DFT results

cubic ZrO2 (space group Fm-3m) by LAK => theoretical smallest direct gap 4.314 eV [expt.: ZrO2 (monoclinic, P21/c): smallest direct gap = 5.3 eV (electron energy loss spectroscopy)]
Si2As3PO14 (space group P1), (001)-plane biaxial strain: -2% by HSE06@PBE => theoretical smallest direct gap 4.922 eV
2H-AlP, uniaxial [1-100] strain of -1% by PBE0 => theoretical smallest direct gap 3.980 eV [expt.: unstrained AlP (F-43m): smallest direct gap = 3.6 eV (298 K)]
zinc-blende Si0.5Ge0.5 (space group F-43m), under 4 GPa by DFT (PBE) => theoretical smallest direct gap 2.380 eV